Simulation summary

At the r2SCAN+rVV10 level, columbite Nb2NiO6 shows a net magnetization of 0.22 μB/atom. At the rVV10 level, monoclinic Cu2GeS3 shows a ΔH_f of -0.36 eV per atom. In the lab, it shows a formation enthalpy of -213.7 kJ/mol (298 K, EMF with Cu4RbCl3I2 solid electrolyte).